orthorhombic Mo5Ti (space group Cmmm, orthorhombic) was studied in r²SCAN (remark: without LO-TO splitting), where its highest Γ-point phonon frequency equals 307 cm-1.
Within PET-OMAD-S (machine-learned potential), K2PdPt2Te4 (space group Fmmm) (remark: doubtful: the cell and its end members may not have kept one structure) is found to have a formation energy referenced to the Fmmm phases of K2Pt3Te4 and K2Pd3Te4 of 3.406 meV/atom.
trigonal Pb3S4Se2Sn3 (space group P3m1, trigonal) (+1% [0001] uniaxial strain) was studied in HSE06, where its calculated minimum direct energy gap equals 0.488 eV.
Within PET-OMAD-S (machine-learned potential), HfSnO4 (space group I-4m2) (-0.8% biaxial strain in the (110) plane) is found to have an elastic strain energy of 0.853 meV/atom and a half-trace of the in-plane stress tensor (compression negative) of -1.322 GPa.
Experiment gives GePtSe (Pca21) a volume of 18.24 Å³/atom (diffraction). orthorhombic GePtSe (space group Pca2_1, orthorhombic) was studied in rev-vdW-DF2, where its atomic volume equals 19 Å³/atom.
tetragonal BNaS4Si (space group I-4, tetragonal) was studied in PBEsol (remark: without LO-TO splitting), where its highest Γ-point phonon frequency equals 638 cm-1.
monoclinic AsS2Sc3Se4 (space group Cm, monoclinic) (+1.5% [010] uniaxial strain) was studied in rVV10, where its lowest zone-center optical phonon frequency (negative if imaginary) equals 59.32 cm-1.
rhombohedral Ge4SnTe5 (space group R-3m, rhombohedral) was studied in r2SCAN+rVV10 (remark: doubtful: the gap is so narrow that the bands may be crossed or inverted), where its calculated energy gap equals 0.1 eV.
Within HSE06, LuScIn4S8 (space group C2/m) is found to have an atomic volume of 24 Å³/atom.
Within PBEsol, monoclinic Ga2S2Te (space group Cc, monoclinic) (+3% axial strain along [100] at fixed cross-section) is found to have a lowest zone-center optical phonon frequency (negative if imaginary) of 50.31 cm-1.
SnGe (space group C2/m) was studied in r²SCAN, where its a-axis lattice constant equals 14.30 Å, its lattice constant b equals 4.335 Å, its c-axis lattice parameter equals 7.519 Å, its ρ equals 5.530 g cm⁻³, its mean nearest-neighbor separation equals 2.562 Å and its cell angle beta (conventional cell) equals 99.68 °.
Within r²SCAN, LaWN3 (space group Pmc21) is found to have a lowest zone-center optical phonon frequency (negative if imaginary) of -63.17 cm-1, a mean high-frequency relative permittivity of 11.23 and a directionally averaged long-wavelength refractive index of 3.352.
trigonal Al2Ca2Se5 (space group P-3m1, trigonal) was studied in rMS-RPBEl, where its calculated energy gap equals 1.3 eV.
Within PET-MAD-S 1.6 (machine-learned potential), triclinic C4GePb2Si2Sn (space group P1, triclinic) (-1% [001] uniaxial strain) is found to have an elastic strain energy of 0.991 meV/atom and a uniaxial normal stress (compression negative) of -1.956 GPa.
Within r2SCAN+rVV10+SOC, monoclinic Cu2Ga2STe3 (space group C2, monoclinic) is found to have a formation energy per atom of -0.4 eV/atom.
tetragonal MgNOY (space group P4/mmm, tetragonal) was studied in MACE-MPA-0 (machine-learned potential) (remark: without LO-TO splitting), where its highest Γ-point phonon frequency equals 510 cm-1.
Au2Zn (space group I4/mmm) was studied in r²SCAN, where its atomic volume equals 16 Å³/atom.
Measurements on SiO2 (amorphous, vitreous silica) find a thermal conductivity of 1.38 W/(m K) (298 K). Measurements on SiO2 (α-quartz, P3121) find a thermal conductivity of 0.0621 W/(cm K) (single crystal, in the basal plane, 300 K) and a thermal conductivity of 10.4 W/(m K) (single crystal, along c, 300 K). Within r²SCAN, SiO2 (space group I4/m) is found to have a lowest zone-center optical phonon frequency (negative if imaginary) of 241.8 cm-1, a directionally averaged lattice thermal conductivity κL at 300 K of 53.39 W/m·K, a κL (⊥ c, 300 K) of 37.22 W/m·K, a lattice thermal conductivity κL along c at 300 K of 85.72 W/m·K and a mean κ_lat of the monoisotopic crystal at T = 300 K of 53.92 W/m·K.
Within MS-B86bl, HfV2WN4 (space group Pmm2) is found to have a density of states N(E) averaged over approximately EF ± 0.2 eV of 0.334 states/eV per atom.
cubic GaN4Ti3 (space group Pm-3m, cubic) was studied in r²SCAN, where its speed of sound (longitudinal, polycrystalline) equals 8.897 km s⁻¹, its polycrystalline shear wave velocity equals 5.009 km s⁻¹ and its θD from the mean sound velocity equals 779.9 K.
monoclinic Sb4Ta (space group C2/c, monoclinic) was studied in r²SCAN, where its lowest zone-center optical phonon frequency (negative if imaginary) equals 54.96 cm-1.
orthorhombic Ca4SeTe3 (space group Cmmm, orthorhombic) (-1.5% [010] uniaxial strain) was studied in PBEsol, where its atomic volume equals 29 Å³/atom.
Within r²SCAN, tetragonal HfVZn (space group P4/nmm, tetragonal) is found to have an atomic volume of 17 Å³/atom.
MgSbO3 (space group R-3) was studied in PBEsol, where its atomic volume equals 12 Å³/atom.